Calculated properties

## SrMg4Ga2 (Cmmm)
PET-OMAD-S (machine-learned potential) results
volume: 23 Å³/atom

## AgHg2BS4 (Pmn21), Au substituting for Hg, 1 in 8
r²SCAN+D4 results
calculated largest gap near EF: 1.050 eV
calculated energy gap between occupied and unoccupied states: 0.000 eV

## RuNi2Ga3 (P4/mmm)
HSE06 hybrid DFT results
calculated band gap: 0.0 eV

## MgY3Ag4 (P4/mmm)
r2SCAN meta-GGA results
lattice constant a: 5.018 Å
c: 7.169 Å

## Pt(110) slab (I4/mmm), 11.9 Å thick
OFR2 results
work function: 5.5 eV
lab value: Pt (fcc, Fm-3m): work function 5.35 eV ((110) face)

## Sr2CuGa(11-20) slab (R3m), 4.3 Å thick
HISS results
work function: 2.8 eV

## ordered ZnS0.375Te0.625 (Pm), neutral missing Zn atom (VZn) (site 5 of 8), 32-atom supercell
r2SCAN meta-GGA results
mean radial shift ⟨Δr⟩ of the defect's first neighbours (negative if inward): -0.073 Å
largest host-atom relaxation distance: 0.187 Å

## HfNiGe (P63mc), (10-10) surface, 3.5 Å film
PBEsol+DMFT results
calculated band gap: 0.0 eV

## BaYTe2H (P4/mmm)
SG4 results
volume: 30 Å³/atom

## Sn2BiSbSe5 (Cm), neutral Sn-on-Sb antisite defect (SnSb), pure-element reservoirs, 36-atom supercell
HSE06 hybrid DFT results
remark: doubtful: it includes the strain energy of another functional's geometry
E_f: -0.4 eV

## HfZrSe3Te (P-3m1), neutral missing Hf atom (VHf), 36-atom supercell
r²SCAN+D3(BJ) results
density of electronic states g(E) within roughly 0.4 eV on either side of the Fermi level: 0.338 states/eV per atom

## BaSr4Ca4 (I4/mmm), substitutional La on the Sr site (LaSr), substituted fraction x = 1/12
r²SCAN+SOC results
remark: doubtful: it includes the strain energy of another functional's geometry
energy of substitution: 0.5 eV